According to PBEsol, rhombohedral Pb3ZnSTe3 (R3m, #160) has a hole effective mass (harmonic mean over directions) of 0.411 m_e, a C11 of 39.11 GPa, a C12 of 20.59 GPa, a C13 of 21.41 GPa and a C33 of 65.31 GPa.
According to r2SCAN, monoclinic Rh3Te4 (C2/m, #12) has an E_form of -0.43 eV atom⁻¹.
According to r2SCAN, rhombohedral Rh3Al3Si (R-3m, #166) has an E_form of -0.85 eV atom⁻¹.
At the r²SCAN+rVV10 level, tetragonal Co2IrNi3Ga2 (P-4m2, #115) (+1.5% isotropic strain within the (001) plane) shows an average DOS within approximately ±0.2 eV of the Fermi level of 0.606 states/eV per atom, a DOS spin polarization near E_F of -52.13 % and a max. atomic spin moment m_s of 1.811 μB.
According to MACE-MPA-0 (machine-learned potential), orthorhombic Zr2TaVGe2 (Immm, #71) has a lowest zone-center optical phonon frequency (negative if imaginary) of 103.6 cm⁻¹.
At the r2SCAN level, CaAuAs (P-6m2) (remark: without LO-TO splitting) shows a highest phonon wavenumber at q = 0 (without LO–TO splitting) of 183 cm⁻¹.
At the PBEsol level, tetragonal Rh4Co2In2BC (I4/mmm, #139) shows an average volume per atom of 12.7 A^3/atom.
According to TM, BeMnO2 (I-42d) (remark: not the ground state) has a max. atomic spin moment m_s of 4.396 μB.
At the MN15-L level, rhombohedral CoPd (R-3m, #166) (under 3 GPa pressure) shows a net spin moment of 1.12 μB per atom. When CoPd (alloy, Fm-3m) at ambient pressure is measured, the saturation moment per atom is 1.165 μB (magnetic induction).
According to SevenNet-0 (machine-learned potential), β-RbCuC2 has an average volume per atom of 25.5 A^3/atom. When it is measured, the volume is 24.47 Å³/atom (diffraction).
At the DD-r²SCANH level, triclinic C10H6Te2 (P-1, #2) shows a theoretical min. direct gap of 3.577 eV.
According to LDA, tetragonal GeSi2C2Sn (I-4m2, #119) (remark: doubtful: it includes the strain energy of another functional's geometry) has an E_form of 0.49 eV atom⁻¹.